C18H14F4N2O2 (P-1): theory against experiment

Volume
- calculated, r²SCAN+rVV10: 9.14 Å³/atom
- lab: 9.65 Å³/atom (100 K, diffraction)